Compound & Space group & Case & lab value & Method & Remark & Result \\
\hline
Re4S2SeTe5 & P3m1 & - & - & SevenNet-0 (machine-learned potential) & doubtful: it includes the strain energy of another functional's geometry & ΔE$_{f}$ 0.0 eV/atom \\
YScB2N4 & Cm & - & - & DFT-PBE & doubtful & orientationally averaged effective hole mass (harmonic average) 1.204 m_0 \\
C15 Ir$_{2}$Th & - & - & Debye temperature = 230 K (calorimetric, T³ term of the low-temperature heat capacity) & SevenNet-0 (machine-learned potential) & - & longitudinal sound speed in the polycrystalline material 3.681 km s⁻¹; transverse elastic wave velocity in the polycrystal 1.246 km s⁻¹; elastic Debye temperature θ$_{D}$ 157.7 K \\
Au3Cd & Pm-3m & - & - & DFT-PBEsol & without LO-TO splitting & highest Γ-point phonon frequency 148 cm^-1 \\
wurtzite aluminum antimonide & - & - & AlSb (F-43m): highest zone-centre phonon = 319 cm⁻¹ (infrared reststrahlen reflectivity) & RPBE+D3 & without LO-TO splitting & highest Γ-point phonon frequency 320 cm^-1 \\
WMo3Se5Te3 & P3m1 & at 4 GPa & - & HSE06@PBE & - & calculated minimum direct band gap 1.453 eV \\
rhombohedral Pb$_{2}$Si$_{3}$C$_{3}$Sn$_{2}$ & R3m & - & - & DFT-PBE & - & calculated E$_{g}$ 0.0 eV \\
ZrSSe & - & sheet & - & DFT-r2SCAN & - & ΔE$_{f}$ -1.7 eV/atom \\
SiGe5N8 & Pm & -3% biaxial strain in the (001) plane & - & LAK & doubtful & orientationally averaged effective hole mass (harmonic average) 3.089 m_0 \\
trigonal GaIn$_{2}$Se$_{2}$S$_{2}$ & P3m1 & at 4 GPa & - & DFT (LDA) & - & calculated E$_{g}$ 0.0 eV \\
TiSi & Cmmm & -1.6% biaxial strain in the (010) plane & - & DFT-PBEsol & without LO-TO splitting & highest Γ-point phonon frequency 381 cm^-1 \\
cubic TaBaO$_{3}$ & Pm$\bar{3}$m & - & - & SevenNet-l3i5 (machine-learned potential) & - & volume 14 Å³/atom \\
rhombohedral AlIn$_{5}$N$_{6}$ & R3 & - & - & DFT-r2SCAN & - & average electron effective mass 0.08 m_0 \\
orthorhombic Sn$_{8}$CuPd & C222 & ε_[100] = -1.2%, uniaxial & - & PW91 & - & average DOS within approximately ±0.2 eV of the Fermi level 0.416 states/eV per atom \\
orthorhombic lead metastannate (PbSnO$_{3}$) & Amm2 & - & PbSnO3 (Fd-3m): band gap = 2.8 eV (powder, UV-vis diffuse reflectance) & GW (G0W0@PBE) & - & calculated minimum direct band gap 3.020 eV \\
cubic SiGe & Fm$\bar{3}$m & - & Si0.5Ge0.5 (diamond-type random alloy, Fd-3m): highest zone-centre phonon = 490 cm⁻¹ (film, 300 K, Raman scattering) & DFT-r2SCAN & without LO-TO splitting & highest Γ-point phonon frequency 185 cm^-1 \\
orthorhombic Al$_{3}$InP$_{2}$As$_{2}$ & Pmm2 & ε_[100] = +0.8%, uniaxial & - & GFN1-xTB (tight binding) & - & elastic strain energy 0.310 meV per atom; uniaxial stress (+ tensile, − compressive) 0.548 GPa \\
tetragonal Ti$_{2}$ZrBa$_{3}$O$_{9}$ & P4/mmm & - & - & DFT-r2SCAN & - & volume 13 Å³/atom \\
cubic dicobalt silicide (Co$_{2}$Si) & Fm$\bar{3}$m & - & - & DFT (LDA) & - & lowest Γ-point phonon frequency excluding acoustic modes (imaginary reported as negative) 243.7 cm^-1 \\
hexagonal Ni$_{2}$AsSb & P$\bar{6}$m2 & ε_[11$\bar{2}$0] = -1.5%, uniaxial & - & DFT-PBEsol & - & average DOS within approximately ±0.2 eV of the Fermi level 0.513 states/eV per atom; average v$_{F}$ 5.858 10⁵ m/s; elastic strain energy 1.340 meV per atom; uniaxial stress (+ tensile, − compressive) -1.791 GPa \\
tetragonal scandium niobate (ScNbO$_{4}$) & P$\bar{4}$m2 & - & - & optB86b-vdW & doubtful: it includes the strain energy of another functional's geometry & ΔE$_{f}$ -3.1 eV/atom \\
Pd2Ni2SiGe3 & Pm & +3% biaxial strain in the (001) plane & - & rVV10 & - & average DOS within approximately ±0.2 eV of the Fermi level 0.280 states/eV per atom \\
Hf$_{3}$S$_{2}$Te$_{3}$Se & - & sheet & - & DFT (LDA) & - & calculated E$_{g}$ 0.0 eV \\
tetragonal SnZrBa$_{2}$O$_{6}$ & P4/mmm & +3% strain along [001], no Poisson relaxation & - & PET-MAD-S 1.6 (machine-learned potential) & - & elastic strain energy 11.27 meV per atom; uniaxial stress (+ tensile, − compressive) 7.872 GPa \\
Fe5Co3Pt2 & P4/mmm & - & - & DFT (LDA) & - & magnetic moment 1.8 Bohr magnetons per atom \\
trigonal GeSi$_{5}$ & P3m1 & - & - & optB88-vdW & - & volume 21 Å³/atom \\
trigonal MoPdTe$_{4}$ & P$\bar{3}$m1 & - & - & DFT-r2SCAN & - & average DOS within approximately ±0.2 eV of the Fermi level 0.575 states/eV per atom \\
hexagonal palladium monogermanide (PdGe) & P6$_{3}$/mmc & hexagonal wurtzite as starting point & - & DFT-PBEsol & doubtful & average DOS within approximately ±0.2 eV of the Fermi level 0.582 states/eV per atom; average v$_{F}$ 6.528 10⁵ m/s \\
TiVO4 & Cmmm & +1% biaxial strain in the (010) plane, other dimensions held & - & PET-OMat-S (machine-learned potential) & - & elastic strain energy 3.690 meV per atom; average in-plane stress (σ$_{xx}$ + σ$_{yy}$)/2 (tensile > 0) 5.415 GPa \\
Sb$_{4}$SSe$_{5}$ & - & sheet & - & DFT-PBE & - & average electron effective mass 0.12 m_0 \\
NaScBi$_2$Sb$_2$ & Amm2 & - & - & PET-MAD-S 1.6 (machine-learned potential) & - & lowest Γ-point phonon frequency excluding acoustic modes (imaginary reported as negative) 22.82 cm^-1 \\
In3GaSe4 & I-42m & +0.5% biaxial strain in the (001) plane & - & CHGNet 0.3.0 (machine-learned potential) & - & lowest Γ-point phonon frequency excluding acoustic modes (imaginary reported as negative) -65.52 cm^-1 \\